Rb<sub>2</sub>AgNbO<sub>4</sub> [I-42m] | PBEsol | volume: 20.0 Å3/atom
Sc<sub>3</sub>InSe<sub>3</sub>S<sub>3</sub> [R3] | MACE-MPA-0 (machine-learned potential) | volume: 23.2 Å3/atom
C<sub>5</sub>As<sub>4</sub> [R3c] | r2SCAN+D3(BJ) | volume: 22.5 Å3/atom
InAl3NAs3 [Pmm2] | MACE-MPA-0 (machine-learned potential) | volume: 20.5 Å3/atom
Ba<sub>2</sub>TiSnS<sub>6</sub> [P4mm], (001) biaxial strain, ε = -0.8% | PBEsol | volume: 24.6 Å3/atom
Fr<sub>2</sub>NiF<sub>6</sub> [Fm-3m], (001) biaxial strain, ε = -0.75% | r2SCAN | volume: 20.6 Å3/atom
MoIn<sub>2</sub>SbO<sub>8</sub> [Cmmm] | PBEsol | volume: 12.2 Å3/atom
Cs<sub>3</sub>GaF<sub>6</sub> [I4/mmm] | LDA | volume: 19.3 Å3/atom; vs experiment: Cs3GaF6 (Fm-3m): volume = 21.08 Å³/atom (diffraction)
URuSb<sub>2</sub> [P4/nmm] | PET-OMat-S (machine-learned potential) | volume: 22.0 Å3/atom
ordered Mg<sub>0.5</sub>Cd<sub>0.5</sub>Te [P1], Cm-ordered, unlike-pair fraction 58% | PBEsol | volume: 33.8 Å3/atom
ordered In<sub>0.2</sub>Ga<sub>0.8</sub>P<sub>0.2</sub>As<sub>0.8</sub> [R3m], 2 GPa | PET-OMAD-S (machine-learned potential) | volume: 22.6 Å3/atom
CsCoBr<sub>3</sub> [P6<sub>3</sub>/mmc] | PBEsol | volume: 29.2 Å3/atom
zinc-blende BeS | WC | volume: 14.2 Å3/atom
LaScAl2O6 [P-3m1], +0.5% uniaxial strain along [11-20] | PBEsol | volume: 11.8 Å3/atom
K<sub>2</sub>NiH<sub>4</sub> [I4/mmm] | PET-OMat-S (machine-learned potential) | volume: 17.5 Å3/atom
Ir<sub>2</sub>SnPb<sub>7</sub> [Cm] | PET-OMat-S (machine-learned potential) | volume: 27.0 Å3/atom
RhSn<sub>4</sub> [P3<sub>1</sub>21], (11-20) biaxial strain, ε = +2% | MACE-MPA-0 (machine-learned potential) | volume: 24.0 Å3/atom
Pb<sub>5</sub>ZnSTe<sub>5</sub> [P3m1] | r2SCAN | volume: 40.7 Å3/atom
Fe<sub>3</sub>Sn<sub>2</sub> [R-3m], +3% [0001] uniaxial strain | PBEsol | volume: 15.8 Å3/atom
PdTeO<sub>3</sub> [P2<sub>1</sub>/m], (001) biaxial strain, ε = +2% | rev-vdW-DF2 | volume: 15.4 Å3/atom
Cs<sub>5</sub>AuAsP [R3m] | PBEsol | volume: 37.4 Å3/atom
hexagonal ZnTiO<sub>3</sub>, R-3-ordered, unlike-pair fraction 25% | rigid-ion Morse (force field) | volume: 10.4 Å3/atom
V<sub>5</sub>WRu<sub>4</sub> [P4/mmm] | MACE-MPA-0 (machine-learned potential) | volume: 13.9 Å3/atom
Pb<sub>2</sub>SnS<sub>3</sub> [Pmmn], (001) biaxial strain, ε = +1% | PET-OMAD-S (machine-learned potential) | volume: 25.6 Å3/atom